Computed values

We ran HSE on TiNbNO3 in P21 and found that its computed band gap is 3.40 eV.
We ran PBE+D4 on Na2CuSbO4 in P-6m2, no. 187 and found that its density of states within about 0.2 eV of the Fermi level is 0.243 states/eV per atom.
When Pb2ZrHfO6 in P4/mmm, no. 123 is calculated with RPBE, the computed smallest direct gap is 2.384 eV.
When 3C-gallium phosphide is calculated with PBE+D3(BJ), the volume is 20.4 Å³/atom. In the lab, it shows a volume of 20.24 Å³/atom (diffraction).
When hollandite KIr4O8 in I4/m, no. 87 (+1% uniaxial strain along [001]) is calculated with GGA-PBE, the energy relative to the unstrained cell is 1.282 meV/atom and the uniaxial stress, positive in tension is 3.435 GPa.
We ran CHGNet 0.3.0+D3(BJ) (machine-learned potential) on β-gallium selenide (+1.2% biaxial strain in the (0001) plane) and found that its energy relative to the unstrained cell is 1.510 meV/atom and its mean in-plane stress, positive in tension is 1.007 GPa.
We ran PET-OMat-S (machine-learned potential) on C49 TiSi2 in Cmcm (-2% uniaxial strain along [010]) and found that its volume is 14.2 Å³/atom. Measurements on unstrained TiSi2 (Fddd) find a volume of 14.14 Å³/atom (diffraction).
When LiZrNbAg in Pmm2, no. 25 (+2% biaxial strain in the (100) plane) is calculated with GGA-PBE, the density of states within about 0.2 eV of the Fermi level is 1.008 states/eV per atom and the mean in-plane stress, positive in tension is 2.661 GPa.
We ran GGA-PBEsol on Fe3Rh in Fm-3m, no. 225 and found that its volume is 12.1 Å³/atom.
We ran GW (G0W0@LDA) on tetragonal perovskite lead titanate and found that its computed smallest direct gap is 4.404 eV.
We ran LDA on t-zirconia (-0.75% biaxial strain in the (110) plane) and found that its computed band gap is 3.89 eV. In experiments on unstrained ZrO2 (tetragonal, P42/nmc), the band gap is 5.8 eV.
We ran GFN1-xTB (tight binding) on GaAl2PAs2 in I-4m2 and found that its lowest optical phonon at the zone centre (negative if imaginary) is 63.78 cm⁻¹.
We ran rev-vdW-DF2 on Au2SbBi in P4/mmm, no. 123 and found that its density of states within about 0.2 eV of the Fermi level is 0.523 states/eV per atom and its mean Fermi velocity is 8.595 10⁵ m/s.
When MoVP2I2 in P-6m2, no. 187 is calculated with rev-vdW-DF2, the density of states within about 0.2 eV of the Fermi level is 0.898 states/eV per atom, the spin polarisation near the Fermi level is 56.66 % and the largest spin moment on one atom is 1.486 μB.
When HfWO5 in Pm is calculated with PET-MAD-S 1.6 (machine-learned potential), the volume is 13.5 Å³/atom.
We ran GGA-PBE on CoAuCu2Zn4 in Pmmm, no. 47 and found that its computed band gap is 0.00 eV.